DFT results

Formula	Symmetry	Case	Theory	Remark	Result	measured
(100) ordered CdS₀.₂Se₀.₈ surface	I-4	thickness t = 4.8 Å	vdW-DF2	doubtful: it includes the strain energy of another functional's geometry	surface energy 0.62 J/m²	-
AlGaTeSe₄	I-4	-	LDA	-	volume 24.1 Å³ per atom	-
intermetallic TaFe₂Pt	I-4m2	-	r2SCAN	-	density of states within about 0.2 eV of the Fermi level 0.606 states/eV per atom; mean Fermi velocity 3.624 10⁵ m/s; spin polarisation near the Fermi level -50.80 %; largest spin moment on one atom 2.464 μB	-
Cu3Au-type VIr₃	-	substitutional W on the Ir site (W(Ir)), sublattice concentration 1/24	r2SCAN	-	density of states within about 0.4 eV of the Fermi level 0.612 states/eV per atom	-
Ga2Te5	I4/m	Sc substituting for Te (3-fold site), 1 in 20	HSE06	-	lattice constant a 8.012 Å; lattice constant c 6.913 Å; mean distance from the doped site to its 2 nearest neighbours 2.867 Å; change in volume per atom -2.836 %	-
Cs₂SnBr₄I₂	I4/mmm	neutral I on the Br site (I(Br)), simulation box of 36 atoms	r2SCAN	-	mean outward shift of the defect site's first shell of neighbours 0.059 Å; largest shift of a host atom 0.063 Å	-
titanium copper antimonide (TiCuSb)	I4/mmm	-	PBEsol+DMFT	-	computed band gap 0.00 eV	-
H₄FeO₂Br₂	C2/m	neutral O-site vacancy (V(O)), simulation box of 36 atoms	HSE06	-	computed widest gap near the Fermi level 3.616 eV; computed gap between filled and empty levels 3.616 eV; net spin moment of the cell 16 μB; largest spin moment on one atom 3.574 μB	-
(100) intermetallic Fe₃RhPd₂ surface	Cmmm	thickness t = 7.5 Å	MS1	-	density of states within about 0.2 eV of the Fermi level 0.729 states/eV per atom; spin polarisation near the Fermi level -60.42 %; largest spin moment on one atom 3.299 μB	-
calcium rhodium phosphide (CaRh₄P₃)	P4/mmm	neutral P on the Ca site (P(Ca)), simulation box of 32 atoms	r2SCAN	-	density of states within about 0.4 eV of the Fermi level 0.371 states/eV per atom	-
(101) intermetallic RuNi₄Al₅ surface	P4/m	thickness t = 10.7 Å	PBEsol	-	computed band gap 0.00 eV	-
defect stannite ZnGa₂Se₄	-	substitutional Si on the Ga site (Si(Ga)), sublattice concentration 1/10	SevenNet-l3i5 (machine-learned potential)	-	substitution energy 0.68 eV	-
Ru3Pt2Ni	Cm	(010) surface, 5.4 Å film	HSE06	-	net magnetic moment 0.91 μB per atom	-
yttrium scandium nitride (YSc₇N₈)	Fm-3m	-	r2SCAN	-	lattice constant a 9.108 Å	-
intermetallic W₃Ag₂	C2/m	-	PBEsol	-	formation energy 0.59 eV per atom	-
magnesium aluminum gallium sulfide (Mg₄AlGa₃S₁₀)	Cm	-	rev-vdW-DF2	-	volume 20.1 Å³ per atom	-
(11-20) In₂GaNSb₂ surface	P3m1	thickness t = 10.3 Å	r2SCAN	-	electron affinity 4.42 eV	-
intermetallic Ti₂Al₅	P-1	neutral N interstitial defect (Nᵢ), 28-atom host supercell, Al-rich regime	rev-vdW-DF2	doubtful: it includes the strain energy of another functional's geometry	formation energy -1.87 eV	-
L12 TiRh₃	-	-	LDA (VWN)	-	density of states within about 0.4 eV of the Fermi level 0.913 states/eV per atom	-
MnFe4	Fmmm	-	rMS-RPBEl	-	net magnetic moment 1.90 μB per atom	-
orthogersdorffite (NiAsS)	-	(010) surface plane, thickness t = 5.6 Å	PBEsol	-	surface energy 0.86 J/m²	-
TiV2MoO10	P4	neutral V vacancy, 28-atom cell, from the pure elements	PBEsol	-	formation energy 10.60 eV	-
(110) intermetallic V₂Pt₃ surface	I4/mmm	thickness t = 7.6 Å	HSE06	doubtful: it includes the strain energy of another functional's geometry	surface energy 2.77 J/m²	-
intermetallic Sc₃Pd₂Zn	-	thin film exposing the (110) face, thickness of about 9 Å, with substitution of the outermost Pd by Cu	r2SCAN	-	work function 3.64 eV	-
thallium manganese tin chloride (Tl₂MnSnCl₆)	R-3	-	PBEsol	not the ground state	lowest optical phonon at the zone centre (negative if imaginary) 29.73 cm⁻¹	-
M'-type YTaO₄	-	-	GW (G0W0 from HSE06)	-	computed widest gap near the Fermi level 6.305 eV; computed gap between filled and empty levels 6.305 eV	band gap 5.1 eV (powder, absorption edge and luminescence excitation)
A15 Cr₃Ge	-	substitutional Al on the Cr site (Al(Cr)), sublattice concentration 1/24	SCAN	-	density of states within about 0.4 eV of the Fermi level 0.717 states/eV per atom	-
lithium zirconium oxide (Li₂ZrO₃)	Cmmm	(100) surface plane, thickness t = 10.5 Å	rigid-ion Morse (force field)	-	surface energy 1.49 J/m²	-
intermetallic PdZn₈	I4/mmm	substitutional Mg on the Zn site (Mg(Zn)) (next to 2 Pd and 10 Zn), sublattice concentration 1/24	HSE06	-	density of states within about 0.4 eV of the Fermi level 0.218 states/eV per atom	-
palladium gold tin antimonide (Pd₂AuSnSb)	P3m1	substitutional Pb on the Sn site (Pb(Sn)), sublattice concentration 1/6	optB88-vdW	doubtful: it includes the strain energy of another functional's geometry	substitution energy 0.41 eV	-
lanthanum copper indium oxide (LaCu₂InO₄)	P-3m1	(11-20) surface plane, thickness t = 7.2 Å	PBEsol	-	ionization potential 4.18 eV	-
intermetallic Sc₂IrPt	Cmmm	neutral Ir-site vacancy (V(Ir)), 32-atom supercell, referenced to the pure elements	r2SCAN	-	formation energy 1.69 eV	-